First-principles data

Compound; Space group; System; Theory; Result; lab value
tetragonal BAs; P4_2/mnm, no. 136; -; r²SCAN; "volumetric mass density 4.92 g/cm³; decomposition energy ΔEd (compound minus competing phases) 154 meV atom⁻¹; E_coh per atom 4.50 eV per atom"; BAs (zincblende, F-43m): density 5.22 g/cm³ (300 K)
orthorhombic Ag3VS4; Pmc2_1, no. 26; -; r2SCAN+rVV10; computed bandgap 0.7 eV; -
orthorhombic Ba3Ag4Bi4; Immm, no. 71; -; r2SCAN+rVV10; ΔHf -0.6 eV per atom; -
hexagonal CaMg2Te3; P6_3/mmc, no. 194; -; HSE06; computed minimum direct energy gap 2.90 eV; -
orthorhombic MoNiPd; Pmmn, no. 59; (001) surface plane, non-spin-polarized; r²SCAN; surface energy per unit area 2.3 J/m²; -
monoclinic Zr5Ge3O16; C2, no. 5; -; r²SCAN; "volumetric mass density 5.97 g/cm³; decomposition energy ΔEd (compound minus competing phases) 20 meV atom⁻¹; E_coh per atom 6.58 eV per atom"; -
orthorhombic ZnIn2SnN4; Pmn2_1, no. 31; -; HSE06; mean atomic volume 14 Å³/atom; -
Lu3TaO7; P-1; -; r²SCAN; "elastic shear modulus 83 GPa; Young's modulus 216 GPa"; -
cubic NiPt7; Fm-3m, no. 225; (111) surface plane; r²SCAN; surface energy per unit area 1.7 J/m²; -
Cd3Sn2TeI4Br4; P3m1; -; G0W0 with spin-orbit coupling; computed bandgap 1.0 eV; -
tetragonal NbNiPt2; I4/mmm, no. 139; -; r2SCAN+rVV10; ΔHf -0.6 eV per atom; -
orthorhombic Mo3GaSi5; Pnma, no. 62; (001) surface plane; r²SCAN; electron work function 4.5 eV; -
monoclinic BaNi3Co2O10; C2/m, no. 12; -; r2SCAN+U+rVV10; computed bandgap 1.6 eV; -
triclinic MgFeV2O8; P-1, no. 2; -; r2SCAN+U; mean atomic volume 12 Å³/atom; -
hexagonal Ta2CP; P6_3/mmc, no. 194; (10-10) surface plane; r²SCAN; electron work function 4.3 eV; -
monoclinic Ba5Sn2O9; C2/m, no. 12; -; HSE06; computed bandgap 3.7 eV; -
orthorhombic LiYGeSe4; Pnma, no. 62; -; HSE06; computed bandgap 1.9 eV; -
trigonal Pa2ZrN3; P-3m1, no. 164; -; r²SCAN; ΔHf -1.8 eV per atom; -
orthorhombic BiGaO3; Cmc2_1, no. 36; -; HSE06; computed minimum direct energy gap 4.18 eV; -
trigonal Ga5Al(BO3)6; P-3, no. 147; (10-12) surface plane; r²SCAN; surface energy per unit area 1.1 J/m²; -
orthorhombic KNaSn2O2F6; Pnma, no. 62; -; HSE06; ΔHf -2.5 eV per atom; -
monoclinic P4O6; P2_1/m, no. 11; (011) surface plane; r2SCAN+rVV10; ionization potential 6.9 eV; -
trigonal NaSc2Ti4Nb4N11; P-3m1, no. 164; -; r²SCAN; bulk modulus B0 243 GPa; -
orthorhombic CuZnNiTeO6; Ibca, no. 73; -; r²SCAN; magnetic moment per atom 0.0 μ_B/atom; -
monoclinic Zn3Ta2O8; C2/c, no. 15; -; HSE06; "computed minimum direct energy gap 5.40 eV; computed band gap including spin-orbit coupling 5.40 eV; volumetric mass density 7.09 g/cm³; decomposition energy ΔEd (compound minus competing phases) -14 meV atom⁻¹"; band gap 4.5 eV (powder, UV-Vis diffuse reflectance)
triclinic Hf2ON2; P1, no. 1; (11-3) surface plane; r2SCAN+rVV10; surface energy per unit area 1.7 J/m²; -
trigonal CsAl3Si2F18; P3m1, no. 156; -; HSE06; computed minimum direct energy gap 8.69 eV; -
W5Re2C7; P-6m2; -; r²SCAN; mean atomic volume 10 Å³/atom; -
orthorhombic Zn3WN4; Pbca, no. 61; -; r²SCAN; "volumetric mass density 7.32 g/cm³; decomposition energy ΔEd (compound minus competing phases) 24 meV atom⁻¹; E_coh per atom 4.34 eV per atom"; -
GeTe2; P-3m1; (11-21) surface; r2SCAN+rVV10; electron work function 4.9 eV; -
cubic TiWTc2; Fm-3m, no. 225; -; r²SCAN; mean atomic volume 15 Å³/atom; -
monoclinic NaLa2FeO6; P2_1/c, no. 14; -; r2SCAN+U; mean atomic volume 13 Å³/atom; -